## ZrYLiO4 (Pmc2_1)
r2SCAN meta-GGA results
heat of formation: -3.40 eV per atom

## RhRu3Ti2Si2 (Pn-3m)
r2SCAN meta-GGA results
mean atomic volume: 13.3 Å³ per atom

## Os2SiB2 (I4/mmm)
r2SCAN meta-GGA results
computed bandgap: 0.00 eV

## CeB3 (P4/mbm)
DFT (PBE) results
density: 5.86 g/cm³
decomposition energy (negative if stable): 200 meV atom⁻¹
atomisation energy per atom: 6.17 eV per atom
electronic density of states at the Fermi level N(E_F): 0.74 per eV per atom

## TaU2C3 (P-3m1)
r2SCAN meta-GGA results
magnetic moment per atom: 0.00 μB per atom

## Zr2Mn2InGa (Cmcm)
r2SCAN meta-GGA results
computed bandgap: 0.00 eV

## Pb9Cs4 (I4mm)
r2SCAN meta-GGA results
heat of formation: -0.32 eV per atom

## Ga2In3PdCa3 (P-62m)
r2SCAN meta-GGA results
mean atomic volume: 23.2 Å³ per atom

## Mn3Se4 (C2/m)
r2SCAN meta-GGA results
heat of formation: -0.80 eV per atom

## Ti3InN (Pm-3m)
r2SCAN meta-GGA results
density: 6.13 g/cm³
decomposition energy (negative if stable): 8 meV atom⁻¹
atomisation energy per atom: 5.22 eV per atom
electronic density of states at the Fermi level N(E_F): 0.43 per eV per atom
lab value: density 6.15 g/cm³ (cubic, X-ray density)

## LiGeBO4 (I-4)
r²SCAN+U results
mean atomic volume: 10.0 Å³ per atom
lab value: volume 9.99 Å³/atom (diffraction)

## RhLiRb2Br6 (Pnnm)
r²SCAN+rVV10 results
magnetic moment per atom: 0.00 μB per atom

## WTcBr6 (P-31m)
r²SCAN+U+rVV10 results
maximum magnetic moment on an individual atom: 1.91 μ_B
saturation magnetic polarisation J_s: 0.00 T

## MnTeO3 (Pnma), double counting: following, kelvin: 600
PBEsol+DMFT at 600 K, paramagnetic results
PM-phase electronic gap within DMFT: 4.0 eV
maximum persistent local magnetic moment along one axis in the paramagnetic state (DMFT): 4.9 μ_B
maximum DMFT instantaneous local moment √⟨m_z²⟩: 4.87 μ_B

## o-MAX AlMo2TiC2
r2SCAN meta-GGA results
density: 6.67 g/cm³
decomposition energy (negative if stable): 5 meV atom⁻¹
atomisation energy per atom: 6.31 eV per atom
electronic density of states at the Fermi level N(E_F): 0.48 per eV per atom

## Cu3Sr2O4I2 (I4/mmm)
r²SCAN+rVV10 results
maximum magnetic moment on an individual atom: 0.67 μ_B

## MgMnN2 (R-3m)
r2SCAN meta-GGA results
maximum magnetic moment on an individual atom: 2.56 μ_B
saturation magnetic polarisation J_s: 0.00 T
energy of the lowest non-ferromagnetic order relative to the ferromagnetic state: -38 meV per magnetic atom

## GaNiMn (P-62m)
r2SCAN meta-GGA results
mean atomic volume: 13.3 Å³ per atom

## beta-PtO2 (Pnnm)
r²SCAN+rVV10 results
magnetic moment per atom: 0.00 μB per atom

## Rh2NpGe2 (I4/mmm)
DFT (PBE) results
maximum magnetic moment on an individual atom: 3.75 μ_B
saturation magnetic polarisation J_s: 0.56 T
modulus of the electron spin polarization P(E_F): 60 %
energy of the lowest non-ferromagnetic order relative to the ferromagnetic state: 26 meV per magnetic atom

## HgAg2SI2 (Cmc2_1)
r²SCAN+rVV10 results
mean atomic volume: 30.6 Å³ per atom
lab value: volume 30.60 Å³/atom (diffraction)

## RbI3 (Pa-3)
HSE06 hybrid DFT results
computed direct band gap: 2.79 eV

## wolframite-type ReMnO4
r²SCAN+rVV10 results
remark: the magnetic order is undecided
magnetic moment per atom: 0.67 μB per atom

## HgLiCsS2 (Cmme)
r²SCAN+rVV10 results
heat of formation: -1.04 eV per atom